Calculated properties

Crystal & Symmetry & Case & experiment & Method & Remark & Highest optical phonon frequency at Γ [1/cm] \\
\hline
Li2CdSnSeSTe2 & Cm & - & - & PBEsol & without LO-TO splitting & 393 \\
orthorhombic perovskite InBiO$_3$ & Pna2$_1$ & +1.5% (010) biaxial strain & - & PBEsol & without LO-TO splitting & 560 \\
S & Cmme & under 8 GPa pressure & S (Fddd) at ambient pressure: highest zone-centre phonon = 477 cm⁻¹ (the highest of the modes with A_g symmetry, below 20 K, by vibrational spectroscopy) & r²SCAN+D3(BJ) & without LO-TO splitting & 773 \\
Sn9Si & R3m & - & - & LDA & without LO-TO splitting & 332 \\
RuMgAs & P4/nmm & - & - & PBEsol & without LO-TO splitting & 309 \\
Ba3MgO & Pm-3m & -2% biaxial strain in the (001) plane & - & r²SCAN & without LO-TO splitting & 152 \\
AgInTe2 & P-4m2 & - & AgInTe2 (I-42d): highest zone-centre phonon = 168 cm⁻¹ (far-infrared reflectivity) & r²SCAN & without LO-TO splitting & 173 \\
ordered Hf$_{0.5}$Ti$_{1.5}$CN & P4/mmm & - & - & GFN1-xTB (tight binding) & without LO-TO splitting & 721 \\
CsCl-type MnNi & - & - & - & HSE06 & without LO-TO splitting & 256 \\
CdPt$_2$Fe & P4/mmm & - & - & PET-OMat-S (machine-learned potential) & without LO-TO splitting & 242 \\
Pt$_3$Ru$_5$ & Amm2 & - & - & PBEsol & without LO-TO splitting & 229 \\
Bi$_2$Fe & Pnnm & - & - & r²SCAN & without LO-TO splitting & 207 \\
GaPdBa & P-6m2 & - & - & vdW-DF3-opt1 & without LO-TO splitting & 179 \\
InRhZrMg & F-43m & - & - & PET-OMat-S (machine-learned potential) & without LO-TO splitting & 246 \\
Ni$_7$Mn & Fm-3m & - & - & SevenNet-l3i5 (machine-learned potential) & without LO-TO splitting & 307 \\
InGaNAs & Pmn2$_1$ & biaxially strained by -3% in the (001) plane, cell otherwise fixed & - & PET-OMat-S (machine-learned potential) & without LO-TO splitting & 570 \\